Simulation summary

As measured, PbZr0.5Ti0.5O3 (alloy, P4mm) has a refractive index of 2.54 (film, ellipsometry at 633 nm). As measured, PbZr0.5Ti0.5O3 (perovskite, P4mm) has an electronic permittivity of 5.64 (film, spectroscopic ellipsometry). Calculations on orthorhombic PZT 50/50 (Pmm2, orthorhombic) (initial symmetry Pmm2) with DFT (PBEsol) yield a mean electronic relative permittivity of 6.537 and a long-wavelength refractive index (mean over directions) of 2.557.
With rSCAN, we obtain for hexagonal LiGaGe (P6<sub>3</sub>mc, hexagonal) ((0001) biaxial strain, ε = +2%) an energy relative to the unstrained cell of 6.904 meV/atom and a mean in-plane stress, positive in tension of 3.067 GPa.
With SevenNet-l3i5 (machine-learned potential), we obtain for orthorhombic TiMo (Cmmm, orthorhombic) a lowest optical phonon at the zone centre (negative if imaginary) of 108.0 cm⁻¹.
In the lab, PbS (Fm-3m) shows a volume of 25.98 Å³/atom (200 K, diffraction). With DFT-LDA, we obtain for orthorhombic lead sulfide (Cmcm, orthorhombic) a volume of 24.3 Å³/atom.
With DFT (PBE), we obtain for InGa3AlSb5 (R3m) (remark: without LO-TO splitting) a highest zone-center phonon of 306 cm-1.
Calculations on cubic CaIr<sub>2</sub> (Fd-3m, cubic) (at the lattice parameters of SrIr<sub>2</sub>) with WC yield a density of states within about 0.2 eV of the Fermi level of 1.044 states/eV per atom.
Calculations on tetragonal ordered Zr<sub>0.2</sub>Hf<sub>0.8</sub>N (I4/m, tetragonal) with DFT (PBEsol) (remark: doubtful) yield a density of states within about 0.2 eV of the Fermi level of 0.303 states/eV per atom.
With DFT (PBE), we obtain for ZrFe6Si6 (Cmmm) (+1.5% uniaxial strain along [1-100]) (remark: doubtful) a density of states within about 0.4 eV of the Fermi level of 0.820 states/eV per atom, a largest spin moment on one atom of 1.411 μB, an energy relative to the unstrained cell of 2.414 meV/atom and a uniaxial stress, positive in tension of 4.021 GPa.